Calculated properties

LiPb (Fd-3m); MACE-MPA-0 (machine-learned potential); V/N: 25.8 A^3/atom; vs observed: LiPb (R-3m): volume = 22.21 Å³/atom (diffraction)
CrAlBr6, sheet, on the lattice of CrFeBr6; PBE; largest atomic spin magnetic moment: 2.967 μB
cubic Li2AgPb (F-43m); PET-OMAD-S (machine-learned potential); B0: 44 GPa
trigonal Mg2Hg4S3Se3 (P3m1); r2SCAN; enthalpy of formation: -0.63 eV atom⁻¹
rhombohedral GeSb2Te4 (R-3m), +2% uniaxial strain along [1-100], other dimensions held; LDA; energy relative to the unstrained structure: 2.564 meV atom⁻¹; uniaxial stress (+ tensile, − compressive): 1.355 GPa
monoclinic KCrO2 (C2/m), +1% biaxial strain in the (100) plane; PBEsol; V/N: 11.8 A^3/atom; vs observed: unstrained KCrO2 (R-3m): volume = 11.97 Å³/atom (diffraction)
Ti2IrCo2Al (Amm2), +1.5% biaxial strain in the (100) plane; PBEsol; D(E) averaged from about 0.2 eV below to about 0.2 eV above EF: 0.750 states/eV per atom; energy relative to the unstrained structure: 3.810 meV atom⁻¹; avg. in-plane stress (+ = tension): 3.324 GPa
hexagonal Ge3C (P6_3mc); GFN1-xTB (tight binding); lowest q = 0 optical phonon frequency ν_opt (minus sign if imaginary): 44.78 cm^-1
rhombohedral Zr5C2O3 (R-3m), on the lattice of Zr5C2N3; WC; computed band gap: 0.00 eV
CoNiIn (P3m1), +2% biaxial strain in the (0001) plane; LAK; D(E) averaged from about 0.2 eV below to about 0.2 eV above EF: 0.502 states/eV per atom; spin polarization near EF: -36.40 %; largest atomic spin magnetic moment: 1.655 μB
Ba2MnMoO6 (Fm-3m); HSE06; computed band gap: 0.49 eV
orthorhombic MnFePt2 (Pmmm); r2SCAN; D(E) averaged from about 0.4 eV below to about 0.4 eV above EF: 0.455 states/eV per atom; largest atomic spin magnetic moment: 3.947 μB
cubic PbTiO3 (Pm-3m); r2SCAN (remark: doubtful); me*: 0.72 m_0
trigonal Si6CGe5 (P3m1); PBE; D(E) averaged from about 0.4 eV below to about 0.4 eV above EF: 0.081 states/eV per atom
cubic Li2CdPb (Fm-3m); r2SCAN; V/N: 19.8 A^3/atom; vs observed: volume = 18.71 Å³/atom (diffraction)
monoclinic TaVS5 (Pm), at 2.5 GPa; PBEsol; maximum first-shell S–neighbour separation r_max: 2.372 Å; volumetric strain: -4.458 %
tetragonal Sr2FeTaO6 (P4/mmm), -1.6% uniaxial strain along [100]; r2SCAN; V/N: 12.6 A^3/atom; vs observed: unstrained Sr2FeTaO6 (P21/c): volume = 12.57 Å³/atom (diffraction)
orthorhombic LaCr2Tl2Al8 (Cmcm); PBE; V/N: 18.8 A^3/atom
HfTiZr2O8 (P-1), -3% biaxial strain in the (001) plane; PBEsol; computed band gap: 2.52 eV
413 MAX phase Ti4AlN3, -1% biaxial strain in the (0001) plane; PBEsol; lowest q = 0 optical phonon frequency ν_opt (minus sign if imaginary): 69.49 cm^-1
hexagonal LiBaAs (P-6m2); MS2; computed direct band gap: 0.827 eV
rhombohedral Ga4Al3N7 (R3m); PBEsol; hole eff. mass (directional harmonic avg.): 0.614 m_0
Ga3AlN2As2 (Cmm2), -1% biaxial strain in the (001) plane; MACE-MPA-0 (machine-learned potential) (remark: doubtful: it relaxed to a cell whose proportions differ from the given one's by over 8%); energy relative to the unstrained structure: 0.831 meV atom⁻¹; avg. in-plane stress (+ = tension): -0.807 GPa
orthorhombic In2Ga2SeTe3 (Fmm2), +1.5% biaxial strain in the (100) plane; HSE06; computed direct band gap: 1.003 eV